Computed values

We ran r2SCAN meta-GGA on BaSnO$_2$S (#123) (remark: doubtful) and found that its density of states within about 0.2 eV of the Fermi level is 0.053 states/eV per atom.
We ran PET-OMat-S (machine-learned potential) on CoAuAg$_2$ (#25) and found that its bulk modulus is 112 GPa.
We ran r2SCAN meta-GGA on MgAl2SnO6 (R32) and found that its density is 5.110 g/cm³, its mean distance to the nearest neighbour is 1.907 Å, its lattice constant a is 5.089 Å, its lattice constant c is 12.74 Å and its mean distance from the Sn site to its 3 nearest neighbours is 1.968 Å.
We ran r2SCAN meta-GGA on InAlPAs (P3m1) and found that its formation energy is -0.49 eV/atom.
We ran PET-OMat-S (machine-learned potential) on Cu$_2$SbBr (#156) and found that its elastic constant C44 is 15.35 GPa, its Poisson's ratio (Hill average) is 0.356, its longitudinal speed of sound in a polycrystal is 3.312 km/s, its transverse speed of sound in a polycrystal is 1.565 km/s and its elastic Debye temperature is 184.3 K.
We ran GGA-PBEsol on Al (Fm-3m) and found that its density is 2.762 g/cm³, its mean distance to the nearest neighbour is 2.842 Å, its lattice constant a is 4.019 Å and its mean distance from the Al site to its 12 nearest neighbours is 2.842 Å. As measured, it has a density of 2690 kg/m³ (fcc) and a = 4.049 Å (cubic).
When cubic strontium zirconium oxide (#221) is calculated with GGA-PBEsol, the lowest optical phonon at the zone centre (negative if imaginary) is -84.55 cm⁻¹.
We ran r2SCAN meta-GGA on Y$_2$TaAsO$_8$ (#8) and found that its mean electron effective mass is 1.43 m_e.
We ran AM05 on TiSiO4 (F-43m) and found that its mean electron effective mass is 3.57 m_e.
When CdI2-type platinum(IV) selenide is calculated with r2SCAN meta-GGA, the density of states within about 0.2 eV of the Fermi level is 0.199 states/eV per atom and the mean Fermi velocity is 4.700 10⁵ m/s.
We ran optB86b-vdW on LuGe2 (Cmmm) (+1% biaxial strain in the (100) plane) and found that its density of states within about 0.2 eV of the Fermi level is 0.399 states/eV per atom.
When ordered Ga$_{0.75}$Al$_{0.25}$P (#156) is calculated with GW (G₀W₀@PBE) (remark: doubtful: the step to a band edge, which was taken from another method's bands, may not hold here), the computed band gap is 2.07 eV.
We ran GGA-PBE on SiSn (Cm) and found that its volume is 27.7 Å³/atom.
When NbWMo$_2$S$_8$ (#25) (pressure: 1.5 GPa) is calculated with GFN1-xTB (tight binding), the computed band gap is 0.00 eV.
We ran GGA-PBEsol on Bi2O2Se (I4/mmm) and found that its lattice constant a is 3.874 Å, its lattice constant c is 12.15 Å, its density is 9.633 g/cm³, its mean distance to the nearest neighbour is 2.504 Å, its shortest distance from O to its first shell of neighbours is 2.315 Å and its longest distance from O to its first shell of neighbours is 2.315 Å. Experimentally, it has a = 3.89 Å (body-centred tetragonal layered, X-ray diffraction).
When Zr2CN (Pnma) is calculated with r2SCAN meta-GGA, the volume is 12.6 Å³/atom.